formula; symmetry; system; theory; volume per atom [Å³/atom]; expt.
PbMgSnSe3; No. 44; -; mBEEF; 26.0; -
Hf4CN3; Pm-3m; -; SevenNet-l3i5 (machine-learned potential); 11.9; -
ordered HgSe0.8Te0.2; No. 160; +2.4% uniaxial strain along [0001]; DFT (r2SCAN); 31.0; -
RhPt5; C2/m; +3.6% uniaxial strain along [100]; DFT-PBEsol; 14.9; -
HfTiSnO6; No. 149; at 3 GPa; DFT (r2SCAN); 11.3; -
B2NP; No. 115; -; DFT-PBEsol; 8.5; -
Cd3PBrI2; No. 6; +1.5% uniaxial strain along [010]; DFT (r2SCAN); 35.7; -
YCuSn; P4/nmm; -; hybrid DFT (HSE06); 22.1; -
CdZn5Se3Te3; No. 156; -; SG4; 26.0; -
ordered Nb0.5Ta1.5Si; No. 42; -; PET-OMat-S (machine-learned potential); 16.3; -
AlBiSbInO6; R3; at 2 GPa; hybrid DFT (HSE06); 12.9; -
monoclinic AgCNS; -; at 12 GPa; PET-MAD-S 1.6+D3(BJ) (machine-learned potential); 13.5; AgCNS (C2/c) at ambient pressure: volume = 17.71 Å³/atom (diffraction)
Sc2AgAl; No. 63; -; hybrid DFT (HSE06); 19.9; -
Cs2Sr2AsSb; P4mm; -; DFT-PBEsol; 42.9; -
Sr3OS2; No. 164; -; DFT-PBEsol; 23.0; -
wurtzite HgS; P63mc; -; DFT (LDA); 24.7; HgS (F-43m): volume = 25.05 Å³/atom (diffraction)